DFT results

Formula; Space group; System; observed; Method; Remark; Result
InAlNSb (11-20); R3m; 7.7 Å slab; -; LDA; -; γ_surf 0.41 J/m²
CuBiSCl2 (100); Cmcm; 4.0 Å slab; -; PBE; -; IP 6.04 eV
MnFeTe2; P-4m2; sheet, 2-layer; -; rev-vdW-DF2; -; calculated band gap 0.00 eV
PtNiGeSi; Pmn21; -; -; PBE; -; D(E) averaged from about 0.2 eV below to about 0.2 eV above EF 0.265 states/eV per atom
W2S3Te; P3m1; As-for-S substitution (AsS) (site 3 of 3), 1 in every 12 substituted; -; rev-vdW-DF2; -; "cell parameter a 3.274 Å; lattice parameter c 12.66 Å; average distance from the dopant site to its 3 nearest neighbors 2.561 Å; relative change in volume per atom -0.098 %"
Sc5AlN6; P2/m; S substituting for N (site 2 of 4), 1 in 12; -; LDA; doubtful: it includes the strain energy of another functional's geometry; substitutional energy 1.80 eV
Zr2GaBi; Amm2; -; -; PBEsol; -; calculated band gap 0.00 eV
rocksalt YBi (110); -; 6.6 Å slab; bulk YBi (Fm-3m): band gap 0 eV (metallic, no gap); LDA; -; calculated band gap 0.00 eV
SrCdSnH2; P3m1; -; -; PET-OMat-S (machine-learned potential); -; lowest optical phonon frequency at Γ (imaginary shown as negative) 38.25 cm⁻¹
SnGeS2; P21/m; sheet, 1-layer; -; rev-vdW-DF2; -; calculated minimum direct band gap 1.444 eV
Zintl phase NaTl (001); -; 7.5 Å slab; -; PBE; -; electron work function 2.57 eV
cubic YSn3 (111); -; 13.4 Å slab; -; PBEsol; -; electron work function 3.96 eV
GaAlN2 (010); Pmc21; 16.5 Å slab; -; PBE; -; IP 5.76 eV
KCrAs2S7; C2; -; -; PBE; -; "calculated max. energy gap near EF 0.545 eV; calculated energy of the lowest unoccupied state relative to the highest occupied state 0.545 eV"
CaMn2Ge2; I4/mmm; (100) surface, 5.9 Å film; -; PBEsol; -; magnetization M 1.02 Bohr magnetons per atom
PtCuAl4 (100); I422; 12.2 Å slab; -; PBE; doubtful: it includes the strain energy of another functional's geometry; γ_surf 1.36 J/m²
Hg3Zn3Se3Te2S; P31m; -; -; Stillinger-Weber (force field); -; average volume per atom 26.7 A^3/atom
Hf2Te3Se; P3m1; -; -; PBE; -; D(E) averaged from about 0.4 eV below to about 0.4 eV above EF 0.243 states/eV per atom
AlTaN2O; Cc; neutral O interstitial (O_{i}), pure-element reservoirs, 40-atom supercell; -; r2SCAN; doubtful: it includes the strain energy of another functional's geometry; ΔEf -0.30 eV
Hf2ZrSe6; P-3m1; neutral Hf-on-Zr antisite (HfZr), pure-element reservoirs, 36-atom supercell; -; SevenNet-0 (machine-learned potential); doubtful: it includes the strain energy of another functional's geometry; ΔEf -0.09 eV
CaMg4Hf; P-6m2; neutral Mg vacancy (VMg) (site 2 of 3), simulation box of 36 atoms; -; PBE; -; D(E) averaged from about 0.4 eV below to about 0.4 eV above EF 0.969 states/eV per atom
InAlS3; R3c; -; -; HSE06@PBE; -; calculated band gap 2.64 eV
Li2CO3; C2/m; -; Li2CO3 (C2/c): formation enthalpy -1200 kJ/mol, or -2.1 eV/atom (thermochemical compilation); PBEsol; doubtful: it includes the strain energy of another functional's geometry; E_form -1.87 eV atom⁻¹
chalcopyrite CdGeAs2 (110); -; 8.4 Å slab; bulk CdGeAs2 (I-42d): band gap 0.56 eV (295 K, infrared transmission); PBE+D3(BJ); -; calculated band gap 0.57 eV
BiTeI; P63mc; sheet, 2-layer; -; r²SCAN+D3(BJ); doubtful; IP 5.32 eV
CoNiSi4; R-3m; (11-20) surface, 5.7 Å film; -; vdW-DF-C09; -; calculated band gap 0.00 eV
TiVSi2 (100); Immm; 5.1 Å slab; -; PBEsol; -; electron work function 4.15 eV
Ga3PAs2; I-4m2; -; -; PBEsol; -; average volume per atom 21.8 A^3/atom
MoTe2; -; neutral Te vacancy (VTe) in a sheet, simulation box of 36 atoms; -; HSE06; doubtful; IP 5.22 eV
ZrPtS2Se2; Pm; sheet, 2 layers; -; PBE0@PBE; doubtful; CBM depth below vacuum 4.32 eV
TiCu; P4/mmm; (110) surface, 9.3 Å film; -; LDA; -; D(E) averaged from about 0.2 eV below to about 0.2 eV above EF 1.399 states/eV per atom
Sc2AlN3 (001); Immm; 4.6 Å slab; -; PBE; -; electron work function 3.18 eV